HSE run on RbCuHfSe3 (Cmcm) finished: theoretical E_g (direct) = 1.19 eV, mass density = 6.11 g/cc, E_compound − E_competing phases = 7 meV/atom [experiment: band gap = 1.2 eV (powder, diffuse reflectance)]
HSE run on Ga4SnSb2Te (I-4) finished: theoretical E_g (direct) = 0.58 eV, theoretical fundamental gap including spin–orbit effects = 0.35 eV, mass density = 5.41 g/cc, E_compound − E_competing phases = 23 meV/atom
r2SCANh run on MgInGaO4 (R3m) finished: theoretical E_g (direct) = 3.80 eV, theoretical fundamental gap including spin–orbit effects = 3.65 eV, mass density = 5.63 g/cc, E_compound − E_competing phases = 32 meV/atom
HSE run on LiInO2 (I41/amd) finished: theoretical E_g (direct) = 4.10 eV
HSE run on Cu2InBS4 (I-4) finished: theoretical E_g (direct) = 2.44 eV, theoretical fundamental gap including spin–orbit effects = 2.44 eV
HSE run on Ca2Zr3O8 (C2/m) finished: theoretical E_g (direct) = 5.57 eV, theoretical fundamental gap including spin–orbit effects = 5.46 eV, mass density = 4.31 g/cc, E_compound − E_competing phases = 40 meV/atom
HSE run on Gd3ScO6 (Ia-3) finished: theoretical E_g (direct) = 4.92 eV
HSE run on ordered Mg0.75Hg0.25Te (P-43m) finished: theoretical E_g (direct) = 1.99 eV
HSE run on BiAlTeO6 (P-31c) finished: theoretical E_g (direct) = 4.00 eV
HSE run on AgCd2AlS4 (I-42m) finished: theoretical E_g (direct) = 2.51 eV
r²SCAN run on Zn2TiON2 (Cmc21) finished: theoretical E_g (direct) = 2.33 eV
HSE run on Ca2AsI (R-3m) finished: theoretical E_g (direct) = 2.64 eV, mass density = 3.74 g/cc, E_compound − E_competing phases = -37 meV/atom
HSE run on Li2SrGeTe4 (I-42m) finished: theoretical E_g (direct) = 0.74 eV
HSE run on Bi2O2(C4O4) (C2/m) finished: theoretical E_g (direct) = 3.80 eV
HSE run on SrSn3O2F10 (C2/m) finished: theoretical E_g (direct) = 5.42 eV, theoretical fundamental gap including spin–orbit effects = 5.42 eV
HSE run on perovskite calcium stannate finished: theoretical E_g (direct) = 4.28 eV, theoretical fundamental gap including spin–orbit effects = 4.18 eV [experiment: band gap = 4.4 eV (orthorhombic perovskite)]